{"compound": "LuMgBC2", "space_group": "I-4m2", "method": "DFT-r2SCAN", "volume [Å³ per atom]": 17}
{"compound": "BeIF", "space_group": "P21/c", "method": "HSE06+D3", "volume [Å³ per atom]": 22}
{"compound": "CuGaCl4", "space_group": "I-4", "method": "DFT-PBE", "volume [Å³ per atom]": 29, "experimental value": "CuGaCl4 (P-42c): volume 24.90 Å³/atom (288 K, diffraction)"}
{"compound": "RbBa2IO6", "space_group": "P21/m", "method": "DFT-PBE", "magnetic moment [μB per atom]": 0.0}
{"compound": "Y2MnCo3", "space_group": "C2/m", "method": "DFT-r2SCAN", "density [g/cm³]": 6.95, "cohesive energy [eV/atom]": 4.37, "states at Fermi level [per eV per atom]": 0.57}
{"compound": "Rb2AgVSe4", "space_group": "Fddd", "method": "DFT-r2SCAN", "magnetic moment [μB per atom]": 0.0}
{"compound": "Sc3Ni3GeAs2", "space_group": "P-62m", "method": "DFT-r2SCAN", "magnetic moment [μB per atom]": 0.0}
{"compound": "RuOF3", "space_group": "P42/mnm", "method": "r²SCAN+rVV10", "density [g/cm³]": 4.71, "energy above competing phases [meV/atom]": 48, "cohesive energy [eV/atom]": 4.12}
{"compound": "LiSmSe2", "space_group": "I41/amd", "method": "DFT-r2SCAN", "density [g/cm³]": 5.32, "energy above competing phases [meV/atom]": 12}
{"compound": "Zr4CoSi", "space_group": "I422", "method": "DFT-r2SCAN", "magnetic moment [μB per atom]": 0.0}
{"compound": "chlorothionite K2Cu(SO4)Cl2", "method": "DFT-r2SCAN", "formation energy [eV per atom]": -1.7}
{"compound": "MnZrF6", "space_group": "Imma", "method": "r²SCAN+U", "density [g/cm³]": 2.46, "experimental value": "MnZrF6 (cubic, ordered ReO3 type, Fm-3m): density 3.177 g/cm³ (X-ray density)"}
{"compound": "Re2RuAl2", "space_group": "I4/mmm", "method": "DFT-r2SCAN", "magnetic moment [μB per atom]": 0.0}
{"compound": "FeO (iron monoxide)", "space_group": "Cmcm", "method": "r²SCAN+U", "volume [Å³ per atom]": 10, "experimental value": "FeO (R-3m): volume 10.04 Å³/atom (12 K, diffraction)"}
{"compound": "BaSn2Sb2", "space_group": "R-3m", "method": "DFT-r2SCAN", "formation energy [eV per atom]": -0.5}
{"compound": "FeCl2 (iron dichloride)", "space_group": "C2/m", "method": "a test of r²SCAN+U+rVV10's magnetic order (no splitting calculated)", "mean altermagnetic splitting in HSE06 [eV]": 0.000}